Calculated properties

* YBiO4(010) surface (space group C2/c), thickness t = 16.6 Å: HSE06 electron affinity 5.7 eV
* YFePdSi2(100) surface (space group I-4m2), thickness t = 5.9 Å: r2SCAN (remark: doubtful) work function 4.2 eV
* CaPt2O4 (space group P4_2/mmc), copper at the platinum position, substituted fraction x = 1/8: HSE03 density of states within about 0.4 eV of the Fermi level 0.408 states/eV per atom
* KHBr2 (space group I4/mcm), (100) surface, 3.6 Å film: PBEsol ionization potential 6.8 eV
* Na3InCl6 (space group R3): HSE06 theoretical widest gap near the Fermi level 5.128 eV, theoretical gap between filled and empty levels 5.128 eV
* BaAu3Tl3 (space group Pmmn): r2SCAN+D3(BJ)-ATM density of states within about 0.4 eV of the Fermi level 0.391 states/eV per atom
* kotulskite (palladium monotelluride) (space group P6_3/mmc): BEEF-vdW density of states within about 0.4 eV of the Fermi level 0.559 states/eV per atom
* Mg4Pd5Au (space group P4/mmm), (110) surface, 9.1 Å film: mBEEF theoretical band gap 0.0 eV
* Y3Sc2InN6 (space group Cmmm): r2SCAN+D3(BJ)-ATM hole mass (harmonic mean over directions) 0.367 m_e
* PdNi2Sn4 (space group C2/m), (001) surface, 10.1 Å film: r2SCAN+rVV10 work function 4.4 eV
* Mg2CdHgTe4 (space group Amm2), neutral vacancy on the magnesium sublattice, 32-atom supercell, referenced to the pure elements: LDA (remark: doubtful: it includes the strain energy of another functional's geometry) formation energy 3.9 eV
* Rb4AlIn5 (space group I4mm): PBEsol+D3(BJ) (remark: doubtful: it includes the strain energy of another functional's geometry) formation energy -0.1 eV/atom
* eta-Mn3N2 (space group I4/mmm): r2SCAN density of states within about 0.4 eV of the Fermi level 0.317 states/eV per atom, largest spin moment on one atom 3.516 μB [expt.: ordered moment = 3.4 μB (for Mn, 11 K, neutron powder diffraction)]
* Ga3PAs2(110) surface (space group C222_1), thickness t = 10.6 Å: PBEsol surface energy 1.0 J/m2
* Sc5Au4In(110) surface (space group P4/mmm), thickness t = 9.5 Å: PBEsol work function 3.8 eV
* two-layer pseudowollastonite (calcium metasilicate), barium at the calcium position (site 2 of 2), substituted fraction x = 1/6: SevenNet-0+D3(BJ) (machine-learned potential) substitution energy 0.6 eV
* CoSbS3 (space group C2/m), 2D sheet, 1 layer thick: LDA theoretical smallest direct gap 0.287 eV
* BaHfAs2 (space group P6_3/mmc), neutral hafnium self-interstitial, 32-atom supercell, referenced to the pure elements: BEEF-vdW (remark: doubtful: it includes the strain energy of another functional's geometry) formation energy 2.1 eV
* Be2Ge2PSbAs2 (space group P1): MACE-MPA-0 (machine-learned potential) volume 21 Å³/atom
* Sc3AuAl2(110) surface (space group P4/mmm), thickness t = 12.0 Å: r2SCAN work function 3.9 eV
* Ta2CN (space group P-6m2), oxygen at the nitrogen position (site 2 of 2), with 25% oxygen: r2SCAN+rVV10+SOC density of states within about 0.4 eV of the Fermi level 0.375 states/eV per atom
* Y3ScGeBiTe2 (space group Pm): r2SCAN bulk modulus 63 GPa
* Pb2CdSn2S5 (space group R-3m), (11-20) surface, 4.1 Å film: HSE06 electron affinity 3.0 eV
* Cd5S3SeTe (space group Imm2): mBEEF theoretical band gap 1.1 eV
* PdCu4In (space group F-43m), Sn substituting for In, 1 in 4: r2SCAN lattice constant a 6.875 Å, mean distance from the doped site to its 16 nearest neighbours 2.890 Å, change in volume per atom 0.226 %
* beta-Ga2Se3 (space group Cc), P substituting for Ga (site 2 of 2), 1 in 12: PET-OMat-S (machine-learned potential) substitution energy 2.2 eV
* LaBiO3(010) surface (space group P2_1/c), thickness t = 9.5 Å: r2SCAN theoretical band gap 3.1 eV
* Ba4Sr3Ca2(100) surface (space group C2/m), thickness t = 9.0 Å: HISS+SOC density of states within about 0.2 eV of the Fermi level 1.641 states/eV per atom
* CsHgBrI2 (space group P21/m), (010) surface, 13.4 Å film: v2-sregTM electron affinity 3.6 eV
* La8Ge3AsTe4 (space group R-3m), neutral vacancy on the tellurium sublattice (site 2 of 2), 32-atom supercell, referenced to the pure elements: r2SCAN formation energy 4.6 eV
* Cu2HfS3 (space group P21/m), (010) surface, 5.5 Å film: HISS electron affinity 4.6 eV
* MgSc4In3 (space group Pmma), zirconium at the scandium position (site 2 of 2), substituted fraction x = 1/16: PET-MAD-S 1.6 (machine-learned potential) substitution energy 0.4 eV